Computed values

[SevenNet-0 (machine-learned potential)] Sc2RuBiO6 (space group R3): isotropic shear modulus μ (Hill approximation) = 37.76 GPa, Hill-averaged Young's modulus = 103.4 GPa, elastic tensor component C11 = 188.1 GPa, elastic tensor component C12 = 120.5 GPa, elastic tensor component C13 = 105.0 GPa, elastic tensor component C33 = 154.4 GPa
[PBE] 4H-ZnS (space group P63mc), +1.2% biaxial strain in the (0001) plane: E_strained − E_unstrained = 2.310 meV atom⁻¹, average of the two in-plane principal stresses (tension taken as positive) = 1.670 GPa
[PBE+D3] silicon carbide (SiC) (space group No. 194): mean atomic volume = 8.4 Å³ per atom; vs measured: SiC (R3m): volume = 10.33 Å³/atom (diffraction)
[TPSS] SnSiO4 (space group Pc), -2% biaxial strain in the (001) plane (remark: doubtful): hole eff. mass (directional harmonic avg.) = 5.088 m0
[PBEsol+U] HfGe3O8 (space group No. 10), on the lattice of HfTi3O8: calculated bandgap energy = 0.47 eV
[PBE] cubic perovskite PbSnO3 (space group Pm-3m): Poisson's ratio (Voigt–Reuss–Hill average) = 0.269, polycrystalline longitudinal elastic wave velocity vl = 5.369 km/s, polycrystalline transverse sound velocity = 3.020 km/s, Debye temperature derived from elastic moduli = 415.8 K
[PBEsol] NbBiSr2O6 (space group No. 123): mean atomic volume = 15.0 Å³ per atom
[PBE] K2Te (space group Fm-3m), +3.6% shear strain between [001] and [110]: average distance from each atom to its closest neighbor = 3.530 angstrom, shortest K nearest-neighbour distance = 3.530 angstrom, distance from potassium to the furthest atom in its first coordination sphere = 3.607 angstrom
[MACE-MPA-0 (machine-learned potential)] Fe2W (space group No. 194): mean atomic volume = 12.2 Å³ per atom
[PBE] MnTiSr2O6 (space group No. 123) (remark: not the ground state; doubtful: it includes the strain energy of another functional's geometry): formation enthalpy = -2.65 eV per atom
[r2SCAN] MoWV2 (space group No. 225): mean atomic volume = 14.5 Å³ per atom
[r2SCAN] scheelite-type yttrium orthovanadate (remark: doubtful): effective mass of electrons = 3.24 m0